Simulation summary

crystal, space group, system, method, calculated bandgap [eV], lab value
Sb₂SSeI₂, Pmc2₁, -, HSE06@PBE, 1.94, -
CdZnCl₄, C2/m, "isolated sheet, 2 layers", HSE06@PBE, 5.21, -
SbAsI₆, R3, "isolated sheet, 2 layers", PBE0@PBE, 3.36, -
SnSSe, Pm, -, PBE+D3, 0.76, "SnSSe (alloy, P-3m1): band gap = 1.59 eV (nanostructure, diffuse reflectance)"